Simulation summary

Within HSE06+D3, Au2Se3Si (Cmc2_1, No. 36) is found to have a theoretical band gap of 2.04 eV. ordered Ge0.5Si0.5C (P-4m2, No. 115) ((001) plane strained biaxially by +2%) was studied in DFT (PBEsol), where its theoretical band gap equals 1.59 eV. Within GAM, Al2In3PSb4 (R3m, No. 160) ((0001) plane strained biaxially by +1%) is found to have a theoretical band gap of 0.00 eV. BaN2Si (I-42d, No. 122) ((110) plane strained biaxially by +0.8%) was studied in evGW0@r²SCAN, where its theoretical band gap equals 3.28 eV. In experiments on unstrained BaN2Si (Cmce), the band gap is 4.1 eV (powder, diffuse reflectance). Within DFT-LDA, AsBe2P3Sn2 (C2, No. 5) ((001) plane strained biaxially by +1.2%) is found to have a theoretical band gap of 0.69 eV. ZrCo2P2 (P-3m1) (at 1.5 GPa) was studied in DFT-LDA, where its theoretical band gap equals 0.00 eV. Within BEEF-vdW, Al3GaP2Sb2 (Cm, No. 8) is found to have a theoretical band gap of 0.58 eV. KRbLaYTe4 (P2/m) was studied in HSE06 hybrid DFT, where its theoretical band gap equals 2.12 eV. ordered Mg0.75Zn0.25O (Pmmm, No. 47) ((001) plane strained biaxially by -2.4%) was studied in PBEsol+D3(BJ), where its theoretical band gap equals 3.14 eV. kesterite-type copper zinc tin selenide (under biaxial strain of +1% in the (100) plane, other dimensions fixed) was studied in PBEsol+D3(BJ), where its theoretical band gap equals 0.00 eV. In the lab, unstrained Cu2ZnSnSe4 (tetragonal, I-4) shows a band gap of 1.0 eV. Within optB86b-vdW, ordered AlAs0.8Sb0.2 (I-4m2, No. 119) is found to have a theoretical band gap of 1.15 eV. Within MS-PBEl, ordered Si0.5Sn0.25Ge0.25 (Cc, No. 9) (+1% uniaxial deformation along [001]) is found to have a theoretical band gap of 0.78 eV.